First-principles data

Ta4Pt5Pd (No. 123) / r2SCAN+SOC / N(E) within ~0.2 eV of EF 0.608 states/eV per atom
Hf2SnS4Te2 (No. 156) / HSE12s / calculated band gap 0.0 eV
CoNi2Cu3Al6 (No. 6), (001) plane strained biaxially by +3% / HSE06 / calculated band gap 0.0 eV
zinc-blende CdSe (No. 216), +2.4% biaxial (110) strain at constant perpendicular cell length / bond-order (force field) / strain energy per atom 11.46 meV atom⁻¹ / average in-plane normal stress (+ tensile, − compressive) 2.637 GPa
Au2Ag2Ga (No. 127), uniaxial strain ∥ [110]: -2% / MACE-MPA-0 (machine-learned potential) / average volume per atom 19 Å³/atom
ordered Cd0.6Hg0.4Se0.8Te0.2 (No. 44) / GW (G₀W₀@HSE06) / calculated band gap 0.7 eV
TiAl3Cu12 (No. 42), uniaxial strain ∥ [100]: -0.5% / GGA-PBEsol / average volume per atom 12 Å³/atom
Sn4PbMgSe6 (C2/m) / LDA (remark: doubtful: it includes the strain energy of another functional's geometry) / ΔEf -0.5 eV atom⁻¹
ordered CdBeSe0.5Te1.5 (No. 156) / SevenNet-l3i5 (machine-learned potential) / average volume per atom 28 Å³/atom
La4FeCuCo2Ge8 (No. 8), at 7.5 GPa / LDA / N(E) within ~0.4 eV of EF 0.559 states/eV per atom
CAuClSe (No. 63), (010) plane strained biaxially by -0.5% / HSE06+D3 / CBM effective mass 0.80 m_e
Ca2ScAuS6 (Fm-3m), on the lattice of Ba2ScAuS6 / r²SCAN / N(E) within ~0.2 eV of EF 0.588 states/eV per atom
SiO2 (No. 12) / r²SCAN / average Si-site bond length (6 nearest neighbors) 1.781 Å
CaCuOS (No. 129) / PBEsol+D3(BJ) (remark: doubtful) / N(E) within ~0.2 eV of EF 0.837 states/eV per atom
ordered In0.5Al0.5As0.5Sb0.5 (No. 123) / LDA / calculated band gap 0.0 eV
MgZn5Se2Te4 (No. 156), +2.25% strain along the [1-100] axis, no transverse cell relaxation / HSE06 / calculated Eg^dir 1.587 eV / strain energy per atom 3.083 meV atom⁻¹ / stress along the uniaxial loading direction (positive for tension) 1.696 GPa
Ru2FeAl (Fm-3m), +1.6% biaxial strain in the (110) plane, other dimensions held / HSE06 (remark: not the ground state) / N(E) within ~0.2 eV of EF 0.583 states/eV per atom / spin polarization ratio near the Fermi energy 66.99 % / highest spin moment of any atom 3.446 Bohr magnetons
TaAg3 (Pm-3m) / r²SCAN / density 11.87 g/cm³ / mean NN distance 2.922 Å / length of lattice vector a 4.132 Å / average Ta-site bond length (12 nearest neighbors) 2.922 Å
HfTi2Ni4Sb4 (No. 40) / PET-OMat-S (machine-learned potential) / lowest zone-centre optic mode frequency (negative when imaginary) 66.49 cm-1
ordered Mo0.25W0.75S1.75Te0.25 (No. 156) / GFN1-xTB (tight binding) (remark: doubtful: it relaxed to a cell whose proportions differ from the given one's by over 8%) / lowest zone-centre optic mode frequency (negative when imaginary) 15.16 cm-1
FePt4PdAs (No. 123), lattice fixed to that of FePt4PdP / LDA / N(E) within ~0.4 eV of EF 0.539 states/eV per atom / highest spin moment of any atom 3.326 Bohr magnetons
CuPTe3 (No. 136) / HSE06 / calculated band gap 0.0 eV
Cu4AgAl5 (No. 123), uniaxial strain ∥ [110]: +1.2% / HSE06 / N(E) within ~0.2 eV of EF 0.254 states/eV per atom / strain energy per atom 1.020 meV atom⁻¹ / stress along the uniaxial loading direction (positive for tension) 1.902 GPa
YbRuS3 (No. 62) / HSE06 (remark: doubtful: the cells may be in different spin or electronic states, so their differences needn't come from the stated change) / N(E) within ~0.4 eV of EF 0.782 states/eV per atom
Al2GeSe (No. 122), (001) plane strained biaxially by -1.6% / r²SCAN / average volume per atom 23 Å³/atom
hexagonal close-packed Al, uniaxial strain ∥ [0001]: +0.8% / LDA (remark: doubtful: the k-mesh, or the interpolation on it, may be too coarse) / strain energy per atom 0.638 meV atom⁻¹ / stress along the uniaxial loading direction (positive for tension) 1.491 GPa
H2V2O5 (No. 12), (001) plane strained biaxially by -1.2% / GGA-PBEsol / average volume per atom 9 Å³/atom
UIr3B2 (No. 191) / PBEsol+SOC / net spin moment 0.3 μB per atom
Ti4Mn3Fe (No. 139), uniaxial strain ∥ [001]: +1.6% / r²SCAN / N(E) within ~0.4 eV of EF 1.101 states/eV per atom / strain energy per atom 3.028 meV atom⁻¹ / stress along the uniaxial loading direction (positive for tension) 4.646 GPa
MoS2 (R-3m) / optB88-vdW / calculated band gap 0.0 eV
ordered Cd0.25Hg0.75S (No. 215), (110) plane strained biaxially by -1.5% / MACE-MPA-0+D3(BJ) (machine-learned potential) / strain energy per atom 2.718 meV atom⁻¹ / average in-plane normal stress (+ tensile, − compressive) -1.110 GPa
C12H7NO3 (No. 2), at 2 GPa / HSE06+D3 / average volume per atom 9 Å³/atom; vs observed: C12H7NO3 (P-1) at ambient pressure: volume 10.20 Å³/atom (293 K, diffraction)